DFT results

* Pr2InGaO6 in R-3: DFT-r2SCAN (remark: 4f levels left out) calculated minimum vertical gap between the valence and conduction bands 4.05 eV
* rhombohedral Ca3O2(OH)2 in #166: DFT-HSE06 calculated minimum vertical gap between the valence and conduction bands 5.94 eV
* hexagonal Ba3AuH5 in #194: DFT-r2SCAN calculated minimum vertical gap between the valence and conduction bands 2.56 eV
* TaO(AsO4) in P4/n: DFT-PBEsol calculated minimum vertical gap between the valence and conduction bands 3.80 eV
* matlockite-type strontium fluoride iodide: DFT-r2SCAN calculated minimum vertical gap between the valence and conduction bands 5.12 eV
* CsAs4O6I in P6/mmm: HSE06+D3 calculated minimum vertical gap between the valence and conduction bands 4.20 eV, mass density 4.74 g/cm^3, signed distance to the hull of all other phases (positive above) -50 meV atom⁻¹
* SrHBr in P4/nmm: DFT-r2SCAN calculated minimum vertical gap between the valence and conduction bands 4.27 eV
* CaTi(BO3)2 in P-31c: DFT-r2SCAN calculated minimum vertical gap between the valence and conduction bands 3.51 eV
* tetragonal K2Mg2Te3 in #119: DFT-HSE06 calculated minimum vertical gap between the valence and conduction bands 2.56 eV
* LiBiO2 in C2/c: r²SCAN+rVV10 calculated minimum vertical gap between the valence and conduction bands 2.03 eV
* tetragonal lanthanum oxide chloride in #129: DFT-HSE06 calculated minimum vertical gap between the valence and conduction bands 5.70 eV
* MgO2 in Pa-3: DFT-r2SCAN calculated minimum vertical gap between the valence and conduction bands 4.82 eV [experimental value: MgO2 (Pa-3): optical gap = 4.41 eV (nanostructure, UV-Vis absorption)]
* monoclinic CsBa2Br3Cl2 in #14: DFT-HSE06 calculated minimum vertical gap between the valence and conduction bands 5.91 eV
* trigonal AlGeSe in #164: r²SCAN+D4 calculated minimum vertical gap between the valence and conduction bands 1.22 eV
* LaWN3 in R3c: DFT-HSE06 calculated minimum vertical gap between the valence and conduction bands 2.27 eV, calculated band-gap energy (incl. SOC) 1.94 eV [experimental value: smallest direct gap = 2.2 eV (powder), band gap = 1.2 eV (powder)]
* monoclinic Na2DyCl5 in #14: r²SCAN+rVV10 (remark: 4f levels left out) calculated minimum vertical gap between the valence and conduction bands 5.55 eV
* orthorhombic samarium orthoaluminate: DFT-HSE06 (remark: 4f levels left out) calculated minimum vertical gap between the valence and conduction bands 6.21 eV
* TaS2I2 in C2/m: HSE06+D3 calculated minimum vertical gap between the valence and conduction bands 2.29 eV, mass density 6.18 g/cm^3, signed distance to the hull of all other phases (positive above) 21 meV atom⁻¹
* monoclinic BiBr3 (bismuth tribromide) in #12: HSE06+D3 calculated minimum vertical gap between the valence and conduction bands 3.43 eV, mass density 5.45 g/cm^3, signed distance to the hull of all other phases (positive above) -305 meV atom⁻¹ [experimental value: BiBr3 (P21/c): density = 5.604 g/cm³]
* AgTaF6 in P42/mcm: DFT-HSE06 calculated minimum vertical gap between the valence and conduction bands 5.56 eV
* Rb2Ba2Te3 in I213: DFT-r2SCAN calculated minimum vertical gap between the valence and conduction bands 2.53 eV
* trigonal NaBiGe2Cl14 in #163: DFT-HSE06 calculated minimum vertical gap between the valence and conduction bands 2.33 eV
* monoclinic Cd2As3Cl in #15: DFT-HSE06 calculated minimum vertical gap between the valence and conduction bands 1.98 eV
* rhombohedral CuIrO2 in #166: DFT-r2SCAN calculated minimum vertical gap between the valence and conduction bands 1.70 eV
* cubic Ag3VTe4 in #215: DFT-HSE06 calculated minimum vertical gap between the valence and conduction bands 1.35 eV
* monoclinic Cs3Cu3Nb2Te8 in #15: DFT-HSE06 calculated minimum vertical gap between the valence and conduction bands 2.00 eV
* monoclinic Na4(O2)(OH)2 in #8: DFT-HSE06 calculated minimum vertical gap between the valence and conduction bands 3.92 eV
* trigonal Ca3Bi2Cl12 in #149: DFT-HSE06 calculated minimum vertical gap between the valence and conduction bands 4.88 eV
* Ag3NbTe4 in P-43m: DFT-HSE06 calculated minimum vertical gap between the valence and conduction bands 2.02 eV
* tetragonal Cs2PdF4 in #139: DFT-HSE06 calculated minimum vertical gap between the valence and conduction bands 4.61 eV
* alpha-caustic soda: DFT-HSE06 calculated minimum vertical gap between the valence and conduction bands 4.95 eV
* ilmenite-type ZnSnO3 in R-3: DFT-HSE06 calculated minimum vertical gap between the valence and conduction bands 3.48 eV [experimental value: band gap = 3.7 eV (powder, optical absorption)]